LaAg (Pm-3m) / PBEsol (remark: without LO-TO splitting) / highest-frequency Γ mode without LO–TO splitting 104 cm^-1
CdPbSSe (R3m) / PET-OMat-S (machine-learned potential) (remark: without LO-TO splitting) / highest-frequency Γ mode without LO–TO splitting 245 cm^-1
Hf3WO8 (C222) / PET-OMat-S (machine-learned potential) (remark: without LO-TO splitting) / highest-frequency Γ mode without LO–TO splitting 792 cm^-1
B1 tantalum monocarbide, +3% uniaxial strain along [001] / r2SCAN (remark: without LO-TO splitting) / highest-frequency Γ mode without LO–TO splitting 546 cm^-1
Ga3AlAs4 (I-42m), +2% uniaxial strain along [100] / GFN1-xTB (tight binding) (remark: without LO-TO splitting) / highest-frequency Γ mode without LO–TO splitting 317 cm^-1
ClO3Rb (P21/m), on the lattice of KO3Cl / PBEsol (remark: without LO-TO splitting) / highest-frequency Γ mode without LO–TO splitting 945 cm^-1
hcp Ag (P63/mmc) / PBE (remark: without LO-TO splitting) / highest-frequency Γ mode without LO–TO splitting 157 cm^-1
cubic scandium mononitride, +3% biaxial strain in the (001) plane / PBE (remark: without LO-TO splitting) / highest-frequency Γ mode without LO–TO splitting 337 cm^-1; vs experiment: ScN (Fm-3m): highest zone-centre phonon 340.7 cm⁻¹ (film, spectroscopic ellipsometry)
B4 magnesia / MACE-MPA-0 (machine-learned potential) (remark: without LO-TO splitting) / highest-frequency Γ mode without LO–TO splitting 513 cm^-1; vs experiment: MgO (rocksalt, Fm-3m): highest zone-centre phonon 401 cm⁻¹ (powder, IR absorption)
LaGa2 (P6/mmm), +1.5% biaxial strain in the (0001) plane, other dimensions held / PET-OMat-S (machine-learned potential) (remark: without LO-TO splitting) / highest-frequency Γ mode without LO–TO splitting 218 cm^-1
zinc-blende gallium(III) nitride / PBE (remark: without LO-TO splitting) / highest-frequency Γ mode without LO–TO splitting 513 cm^-1; vs experiment: highest zone-centre phonon 552 cm⁻¹
InN3Y2 (P-3m1), at 5 GPa / PBE+D3(BJ)-ATM (remark: without LO-TO splitting) / highest-frequency Γ mode without LO–TO splitting 579 cm^-1
hcp lanthanum metal (P63/mmc), -0.8% biaxial strain in the (0001) plane / PET-OMat-S (machine-learned potential) (remark: without LO-TO splitting) / highest-frequency Γ mode without LO–TO splitting 42 cm^-1
CaP2Zn2 (P-3m1), -1% uniaxial strain along [0001] / PBEsol (remark: without LO-TO splitting) / highest-frequency Γ mode without LO–TO splitting 302 cm^-1
hafnium germanate (Pnc2) / SevenNet-0 (machine-learned potential) (remark: without LO-TO splitting) / highest-frequency Γ mode without LO–TO splitting 745 cm^-1
Ba2Co2F2OS2 (I4/mmm) / PET-OMat-S (machine-learned potential) (remark: without LO-TO splitting) / highest-frequency Γ mode without LO–TO splitting 384 cm^-1
AlHf2KO6 (P4/mmm) / SevenNet-0 (machine-learned potential) (remark: without LO-TO splitting) / highest-frequency Γ mode without LO–TO splitting 803 cm^-1
AgLaOSe (P3m1) / MACE-MPA-0 (machine-learned potential) (remark: doubtful; without LO-TO splitting) / highest-frequency Γ mode without LO–TO splitting 238 cm^-1
IrCo3Si4 (R3), +1% uniaxial strain along [0001] / r2SCAN (remark: without LO-TO splitting) / highest-frequency Γ mode without LO–TO splitting 427 cm^-1
zinc-blende CdTe (F-43m), +2% biaxial strain in the (111) plane / bond-order (force field) (remark: without LO-TO splitting) / highest-frequency Γ mode without LO–TO splitting 180 cm^-1; vs experiment: unstrained CdTe (F-43m): highest zone-centre phonon 141 cm⁻¹ (Raman scattering)
MgAlSe2I (P2/m), +5.4% shear strain between [001] and [010] / PBEsol (remark: without LO-TO splitting) / highest-frequency Γ mode without LO–TO splitting 398 cm^-1
AsB2N (P-4m2), +0.5% biaxial strain in the (110) plane / MACE-MPA-0+D3(BJ) (machine-learned potential) (remark: doubtful: it relaxed to a cell whose proportions differ from the given one's by over 8%; without LO-TO splitting) / highest-frequency Γ mode without LO–TO splitting 782 cm^-1
AsBiGa2 (P-4m2) / SevenNet-0 (machine-learned potential) (remark: without LO-TO splitting) / highest-frequency Γ mode without LO–TO splitting 192 cm^-1
LiHF2 (R-3m) / r2SCAN (remark: without LO-TO splitting) / highest-frequency Γ mode without LO–TO splitting 1536 cm^-1
MoSeTe (P-6m2), +4.5% shear strain between [11-20] and [0001] / rVV10 (remark: without LO-TO splitting) / highest-frequency Γ mode without LO–TO splitting 316 cm^-1
beryllium selenate (I-4) / r2SCAN (remark: without LO-TO splitting) / highest-frequency Γ mode without LO–TO splitting 906 cm^-1
ThBi (Pm-3m), on the lattice of ThSb / PBEsol+SOC (remark: without LO-TO splitting) / highest-frequency Γ mode without LO–TO splitting 118 cm^-1
ClNZr2 (P-6m2) / PET-OMat-S (machine-learned potential) (remark: without LO-TO splitting) / highest-frequency Γ mode without LO–TO splitting 457 cm^-1
Al4As3Sb (R3m), +2% biaxial strain in the (0001) plane, other dimensions held / PET-OMAD-S (machine-learned potential) (remark: without LO-TO splitting) / highest-frequency Γ mode without LO–TO splitting 349 cm^-1
wurtzite ZnTe (P63mc), +1% biaxial strain in the (0001) plane / PBE (remark: without LO-TO splitting) / highest-frequency Γ mode without LO–TO splitting 167 cm^-1; vs experiment: unstrained ZnTe (zinc blende, F-43m): highest zone-centre phonon 177 cm⁻¹ (single crystal, 300 K, off-resonance Raman)
Hf3WCN3 (P4mm) / PET-OMAD-S (machine-learned potential) (remark: without LO-TO splitting) / highest-frequency Γ mode without LO–TO splitting 625 cm^-1
hcp Ru (P63/mmc), -1.6% biaxial strain in the (10-10) plane / PW91 (remark: without LO-TO splitting) / highest-frequency Γ mode without LO–TO splitting 282 cm^-1